First-principles data

## SrCaPt2Ga (space group Imm2)
r2SCAN meta-GGA results
volume per atom: 22 Å³/atom

## Zr8CuRuRh2 (space group I4/mmm, #139)
DFT-LDA results
volume per atom: 18 Å³/atom

## Sr5EuMg2Ag4 (space group I4/mmm, #139)
SevenNet-l3i5 (machine-learned potential) results
volume per atom: 33 Å³/atom

## Ag2CuAsTe4 (space group I-4)
DFT (PBEsol) results
volume per atom: 29 Å³/atom

## Ta2Se (space group P4/nmm)
DFT-LDA results
volume per atom: 18 Å³/atom
experimental value: volume 18.67 Å³/atom (diffraction)

## gallium monoiodide (space group C2/m, #12)
HSE06+D3(BJ) results
volume per atom: 36 Å³/atom

## CaAuO2 (space group C2/m)
r2SCAN meta-GGA results
volume per atom: 14 Å³/atom

## MgPtPd2 (space group P4/mmm, #123)
r2SCAN meta-GGA results
volume per atom: 15 Å³/atom

## Sn5Si7 (space group Cm), at 3 GPa
HSE06 hybrid DFT results
volume per atom: 26 Å³/atom

## Sn3PbSi (space group R3m, #160)
DFT-LDA results
volume per atom: 31 Å³/atom

## Fe3GaN (space group Pm-3m, #221)
MS0 results
volume per atom: 10 Å³/atom

## InGa5P5Sb (space group P3m1, #156)
DFT (PBEsol) results
volume per atom: 22 Å³/atom

## Zr2Ge (space group P4/nmm, #129)
r2SCAN-L results
volume per atom: 20 Å³/atom

## cubic antiperovskite Mg3NAs, at 10 GPa
PBEsol0 results
volume per atom: 13 Å³/atom

## Zr2NbCo2 (space group Immm), +1.2% biaxial strain in the (001) plane
HSE06 hybrid DFT results
volume per atom: 17 Å³/atom

## Fr2RhF5 (space group P4/mmm)
r2SCAN+D3(BJ) results
volume per atom: 23 Å³/atom